DFT results

[PBEsol] Mg₂SSe [R3̄m, no. 166], -1.2% biaxial strain in the (11-20) plane: theoretical smallest direct gap = 2.736 eV
[WC] SrAgOF [P4/nmm], at 8 GPa: theoretical smallest direct gap = 0.520 eV
[PBEsol] In₇P₆As [Imm2, no. 44], -1.5% uniaxial strain along [001]: theoretical smallest direct gap = 0.179 eV
[PBE0@PBE] alpha-silicon nitride [P31c, no. 159]: theoretical smallest direct gap = 6.833 eV [observed: optical gap 5.6 eV (powder, diffuse reflectance edge)]
[B3LYP] layered perovskite Ti₃La₂Na₂O₁₀: theoretical smallest direct gap = 4.101 eV [observed: band gap 3.5 eV (powder)]
[HSE06@PBE] LiCSe₂ [P2₁/c, no. 14]: theoretical smallest direct gap = 1.609 eV
[LDA] CaK₂H₂Cl₂ [P4/mmm, no. 123]: theoretical smallest direct gap = 3.182 eV
[PBE0@PBE] Al₄CdO₇ [C2/c, no. 15], -1.2% uniaxial strain along [100]: theoretical smallest direct gap = 5.626 eV
[GW (G0W0@PBEsol)] InScY₂N₄ [I4̄m2, no. 119]: theoretical smallest direct gap = 1.667 eV
[PBE] AgCuK₄P₂ [C2/m, no. 12], +0.5% biaxial strain in the (100) plane: theoretical smallest direct gap = 1.258 eV
[PBE0@PBE] Sn₃ZnO₄ [P4mm, no. 99]: theoretical smallest direct gap = 2.937 eV
[PW91] GaIn₂P₃ [Imm2, no. 44]: theoretical smallest direct gap = 0.987 eV
[GW (G0W0@PBEsol)] ZnMgO₂ [P3m1, no. 156]: theoretical smallest direct gap = 3.589 eV [observed: ZnMgO2 (alloy, P63mc): band gap 4.5 eV (film)]
[r2SCAN+D3(BJ)] Ga₂TeSe [P6₃mc, no. 186]: theoretical smallest direct gap = 0.899 eV [observed: GaTe0.5Se0.5 (alloy, monoclinic, C2/m): band gap 1.8 eV (nanostructure, photoluminescence)]
[HSE06] Sn₂TiS₆ [P3̄m1, no. 164], at 3 GPa: theoretical smallest direct gap = 1.205 eV
[r2SCAN+D3(BJ)] Zn₂CdMgO₄ [Pm, no. 6], +1.5% shear strain between [100] and [010]: theoretical smallest direct gap = 1.194 eV
[HSE06] LiRb₃Ge₄ [Pnma, no. 62], on the lattice of K3LiGe4: theoretical smallest direct gap = 1.835 eV
[PBE0@PBE] tantalum(V) oxide [Cmmm, no. 65], +2.4% biaxial strain in the (010) plane: theoretical smallest direct gap = 4.851 eV [observed: unstrained Ta2O5 (Amm2): band gap 4.0 eV (powder, diffuse reflectance)]
[PBE] B₂AlP₂As [P3m1, no. 156], +2.4% uniaxial strain along [0001]: theoretical smallest direct gap = 1.529 eV
[PBE] B2S2Te [I41md], -3.6% uniaxial strain along [110]: theoretical smallest direct gap = 1.581 eV
[PBE+D3(BJ)] ZrCdO₂Br₂ [P4mm, no. 99], at 2 GPa: theoretical smallest direct gap = 1.258 eV
[SCAN] Pb₃GeSe₄ [P4/mmm, no. 123]: theoretical smallest direct gap = 0.366 eV
[HSE06] GaAl2N3 [P63mc]: theoretical smallest direct gap = 4.738 eV [observed: GaAl2N3 (alloy, P63mc): band gap 4.87 eV (film, optical transmittance and reflectance)]
[PBE] Mg₂GeSiO₆ [Cc, no. 9], +2.4% uniaxial strain along [010]: theoretical smallest direct gap = 3.529 eV
[HSE06@PBE] Sn4Ge4Se7Te [Pm], +2% uniaxial strain along [100]: theoretical smallest direct gap = 1.184 eV
[PBE0@PBE] cubic perovskite lanthanum aluminum oxide: theoretical smallest direct gap = 6.007 eV [observed: LaAlO3 (perovskite, R-3c): band gap 5.6 eV]
[GW (G0W0@PBEsol)] CuPt-ordered GaAlAs2 [R3m], -2.25% uniaxial strain along [0001]: theoretical smallest direct gap = 1.588 eV
[PBEsol] AuSbTe2O8 [P2], on the lattice of AuSbW2O8 (remark: doubtful: the gap is so narrow that the bands may be crossed or inverted): theoretical smallest direct gap = 0.121 eV
[LDA] NbTa₃O₁₀ [Pm, no. 6], +3.6% biaxial strain in the (001) plane, other dimensions held: theoretical smallest direct gap = 2.722 eV
[HSE06@PBE] SnPbCs₂Br₆ [P4/mmm, no. 123]: theoretical smallest direct gap = 1.673 eV
[revPBE] ZrHfSnSrO₆ [R3m, no. 160]: theoretical smallest direct gap = 3.463 eV
[HSE06@PBE] stannic oxide [P4₂/nmc, no. 137]: theoretical smallest direct gap = 2.593 eV [observed: SnO2 (P42/mnm): band gap 3.6 eV (bulk)]